tetragonal ytterbium chromium antimonide YbCrSb in P4/nmm / r2SCAN+rVV10 / density: 8.25 g/cm^3 / energy relative to competing phases: 76 meV per atom / cohesion energy: 3.62 eV per atom / N(E_F): 0.42 per eV per atom
BrF5 in P-1 / diffusion Monte Carlo on cohesion (with LDA's fixed nodes) / DMC cohesive energy: 1.72 eV per atom
magnetite (Fe3O4) / HSE06 / magnetization M: 0.57 Bohr magnetons per atom [observed: saturation moment per atom 0.5814 μB (cubic inverse spinel)]
monoclinic magnesium tin sulfide MgSn24S53 in Cm / r2SCAN+rVV10 / G-modulus: 17 GPa / Young's modulus: 42 GPa
rhombohedral strontium nitride Sr2N in R-3m / r2SCAN+rVV10 / volume per atom: 29.3 A^3/atom
orthorhombic iron gallium boride FeGaB in Cmcm / r2SCAN / formation energy per atom: 0.00 eV per atom
monoclinic lanthanum tin oxide La2SnO4 in C2/c / r2SCAN+rVV10 / volume per atom: 18.3 A^3/atom
monoclinic gallium oxide Ga2O in P2_1/c / r2SCAN / density: 5.39 g/cm^3 / energy relative to competing phases: 45 meV per atom / cohesion energy: 3.97 eV per atom / N(E_F): 0.10 per eV per atom [observed: Ga2O (phase not stated): density 4.77 g/cm³]
tetragonal iron nickel germanide FeNi5Ge2 in I4_1/amd / r2SCAN / formation energy per atom: -0.16 eV per atom
CuNiF7 in Imma / r2SCAN / density: 3.96 g/cm^3 / energy relative to competing phases: 21 meV per atom / cohesion energy: 3.22 eV per atom
rhombohedral Ba1 Ga4 Hf1 O24 Sr6 Ta4 in R3 / r2SCAN / magnetization M: 0.00 Bohr magnetons per atom
Zn3Be2O5 in Pmmm / r2SCAN / computed band gap: 1.99 eV
trigonal Cu5 F1 Te2 in P-3m1 / r2SCAN+rVV10 / formation energy per atom: -0.25 eV per atom
monoclinic cadmium scandium oxide Cd2Sc2O5 in Cm / r2SCAN / computed minimum vertical gap between the valence and conduction bands: 1.49 eV
triclinic gadolinium zirconium oxide GdZrO4 in P-1 / r2SCAN / formation energy per atom: -3.37 eV per atom
monoclinic Bi1 Fr3 Pt2 Rb1 Sb3 in Pm / r2SCAN+rVV10 / computed band gap: 0.79 eV